Calculated properties

orthorhombic ZrWSi2 (space group #47) (at p = 3 GPa) was studied in WC, where its average DOS within approximately ±0.2 eV of the Fermi level equals 0.546 states/eV per atom and its average electron speed at the Fermi level equals 5.545 10⁵ m/s. Within rev-vdW-DF2, MgZn2S3 (space group P3m1) (at 2 GPa) is found to have a theoretical band gap of 2.24 eV. Within r2SCAN meta-GGA, a sheet of GaAsP2 (-0.75% uniaxial strain along a shortest lattice vector) (remark: doubtful) is found to have an electron affinity (EA) of 5.26 eV. In the lab, PtSi (Pnma) shows a band gap of 0 eV (B31, a metal, no gap). Within MS2, orthorhombic PtSi (space group Pnma) is found to have a theoretical band gap of 0.00 eV. orthorhombic ErTiFe11 (space group #44) was studied in DFT (PBE), where its volume per atom equals 12.9 Å^3/atom. Within SevenNet-l3i5+D3(BJ) (machine-learned potential), rhombohedral Zn2HfPbO6 (space group #146) is found to have a minimum optical phonon frequency ω_min at the Γ point (imaginary modes negative) of 87.24 1/cm. Within WC, Ga2AlAsSb2 (space group P3m1) (+0.5% biaxial strain in the (0001) plane) is found to have a volume per atom of 27.1 Å^3/atom. hexagonal Ni3Ga9Si (space group #194) was studied in DFT (PBE), where its volume per atom equals 15.2 Å^3/atom. Within DFT (PBEsol), trigonal K2NaCl3 (space group #164) (+1.5% biaxial strain parallel to (0001)) (remark: without LO-TO splitting) is found to have an ω_max(Γ) of 197 1/cm. orthorhombic Sn2CGe (space group #31) was studied in r2SCAN meta-GGA, where its average DOS within approximately ±0.2 eV of the Fermi level equals 0.071 states/eV per atom. Within LAK, IrCoGeSi (space group P21) (+3% biaxial strain in the (001) plane, other dimensions held) is found to have a theoretical band gap of 0.00 eV. Within PET-MAD-S 1.6 (machine-learned potential), orthorhombic KScHf2O6 (space group #38) is found to have a volume per atom of 13.8 Å^3/atom. In the lab, SiO2 (phase not stated) at ambient pressure shows a band gap of 9.0 eV (indirect). tetragonal SiO2 (space group #92) (at p = 4 GPa) was studied in DFT (PBEsol), where its theoretical band gap equals 5.78 eV. trigonal Ga3PAs2 (space group #156) was studied in MACE-MPA-0 (machine-learned potential), where its G_H equals 38.24 GPa, its VRH-averaged elastic modulus E equals 97.37 GPa, its C11 equals 128.9 GPa, its C12 equals 46.47 GPa, its C13 equals 38.76 GPa and its C33 equals 137.4 GPa. monoclinic ordered InSb0.2As0.8 (space group #8) was studied in SevenNet-l3i5 (machine-learned potential), where its formation enthalpy equals -0.20 eV/atom. Within DFT (PBE), monoclinic K2Li3GaO4 (space group #14) (-0.8% biaxial strain parallel to (001)) is found to have a strain-induced change in total energy of 0.704 meV per atom and a mean biaxial stress (tension positive) of -0.869 GPa. Experimentally, Cr3Te4 (C2/m) has an ordered moment of 2.68 μB (monoclinic, single crystal, for Cr, 3 K, field-dependent magnetization M(H)). Within LAK, monoclinic Cr3Te4 is found to have an average DOS within approximately ±0.2 eV of the Fermi level of 0.269 states/eV per atom, a spin polarization P close to the Fermi level of 98.53 % and a maximum spin magnetic moment on a single atom of 3.642 μB. Within rev-vdW-DF2, orthorhombic NbW3Se8 (space group #25) is found to have a volume per atom of 20.9 Å^3/atom. Within DFT (PBEsol), NiAs-type TiS is found to have a minimum optical phonon frequency ω_min at the Γ point (imaginary modes negative) of 256.5 1/cm. As measured, NiGe (Pnma) has a = 5.4, b = 3.45, c = 5.85 Å (powder, X-ray diffraction, on the paper's own axes). Within DFT (PBE), orthorhombic NiGe (space group #62) (-0.75% biaxial strain parallel to (001)) is found to have a lattice parameter a of 5.354 Å, a lattice parameter b of 3.451 Å, a c of 5.885 Å, a mass per unit volume of 8.023 g/cm³, an average nearest-neighbor distance of 2.348 Å and a distance from germanium to the closest atom in its first coordination shell of 2.348 Å. Within DFT (PBEsol), SrMg2Bi2 (space group P-3m1) (+2.4% uniaxial strain along [11-20]) is found to have a mean lateral strain ε_lat of -0.612 %. tetragonal SnAl2HfO6 (space group #123) was studied in DFT (PBE), where its Debye temperature (elastic) equals 613.9 K. Within DFT (PBEsol), Si2VMo2N5 (space group R3m) (+1.5% uniaxial strain along [0001], other dimensions held) is found to have an average DOS within approximately ±0.2 eV of the Fermi level of 0.419 states/eV per atom, a strain-induced change in total energy of 3.761 meV per atom and a σ_uniaxial (tensile > 0) of 9.067 GPa. trigonal ScGa4AlN6 (space group #156) was studied in PET-MAD-S 1.6 (machine-learned potential), where its formation enthalpy equals -1.00 eV/atom. Experiment gives AlN (wurtzite, P63mc) a band gap of 6.2 eV (300 K, direct). Within GW (G₀W₀@PBE), hexagonal AlN (space group #194) is found to have a theoretical band gap of 3.29 eV. Within DFT (PBE), NaInI2O6 (space group Pc) (+0.75% biaxial strain in the (001) plane) is found to have a theoretical band gap of 0.87 eV. Within DFT (PBEsol), trigonal ZrSiO4 (space group #150) (remark: doubtful) is found to have an average nearest-neighbor distance of 1.758 Å. Ce2YLuO6 (space group Pm) was studied in MACE-MPA-0 (machine-learned potential), where its formation enthalpy equals -3.56 eV/atom. Within DFT (PBEsol), orthorhombic CaTiAsBr (space group #25) (using the CaTiAsI cell parameters) is found to have an average electron speed at the Fermi level of 1.910 10⁵ m/s and a maximum spin magnetic moment on a single atom of 1.278 μB. Within DFT (PBEsol), monoclinic Mo3Co3SnGeSi2 (space group #6) is found to have an average DOS within approximately ±0.2 eV of the Fermi level of 0.865 states/eV per atom. In experiments on unstrained BAsO4 (I-4), a = 4.458, c = 6.796 Å. In experiments on unstrained BAsO4 (tetragonal, I-4), the density is 3.64 g/cm³ (298 K). Within DFT (PBEsol), cristobalite-type BAsO4 (+1% biaxial strain parallel to (110)) is found to have a lattice parameter a of 4.531 Å, a c of 6.877 Å, a mass per unit volume of 3.522 g/cm³, an average nearest-neighbor distance of 1.514 Å, a distance from boron to the closest atom in its first coordination shell of 1.475 Å and a longest center-to-vertex distance in the B coordination polyhedron of 1.475 Å. NdMn2B2 (space group Fddd) was studied in DFT (PBE), where its formation enthalpy equals -0.22 eV/atom.